First-principles data

1. AlMgRu (Pmmm): HSE06 longitudinal speed of sound in a polycrystal 6.228 km/s, transverse speed of sound in a polycrystal 3.493 km/s, elastic Debye temperature 440.2 K
2. SrLaYAg (P4mm), on the lattice of CaLaYAg: r2SCAN density of states within about 0.2 eV of the Fermi level 1.184 states/eV per atom, Drude plasma energy (mean over directions) 2.929 eV, Drude plasma energy (in the basal plane) 3.170 eV, Drude plasma energy (along c) 2.377 eV, resistivity times mean free path, ρλ (mean over directions) 20.63 10⁻¹⁶ Ω m², resistivity times mean free path, ρλ (in the basal plane) 18.00 10⁻¹⁶ Ω m²
3. CdMnS2 (Pmm2): PBEsol (remark: not the ground state) bulk modulus 64 GPa
4. CdGa4As4S (R3m): PET-OMAD-S (machine-learned potential) mean lattice thermal conductivity at 300 K 13.43 W/(m K), lattice thermal conductivity across the c axis at 300 K 15.47 W/(m K), lattice thermal conductivity along the c axis at 300 K 9.358 W/(m K), mean lattice thermal conductivity at 300 K with a single isotope of each element 13.70 W/(m K)
5. IrPd (P-6m2): LDA calculated band gap 0.00 eV
6. CeAu2Cd (Fm-3m): PET-OMat-S (machine-learned potential) volume 22.4 Å³/atom
7. ordered Sc0.5Ga0.5YN2 (Cmmm): PBEsol transverse speed of sound in a polycrystal 4.266 km/s, elastic Debye temperature 604.9 K
8. Ag3SnF7 (Cm), at 4 GPa: AM05 calculated band gap 0.60 eV
9. gahnite (zinc aluminate), ε_[111] = -2.25%, uniaxial: HSE06+BSE refractive index at 589 nm with excitons 1.829; vs expt.: unstrained ZnAl2O4 (gahnite (spinel), Fd-3m): refractive index = 1.79 (at 589 nm)
10. chalcopyrite magnesium silicon phosphide, applied [100]–[001] shear of +2.25%: AM05 calculated smallest direct gap 1.195 eV; vs expt.: unstrained MgSiP2 (chalcopyrite, I-42d): band gap = 2.34 eV (UV-vis-NIR transmittance)
11. BaSSeSn (Pmm2), at the lattice parameters of SrSnSSe: WC calculated smallest direct gap 0.251 eV
12. Pb3Se4Sn2Te (R3m): HSE06 calculated smallest direct gap 0.393 eV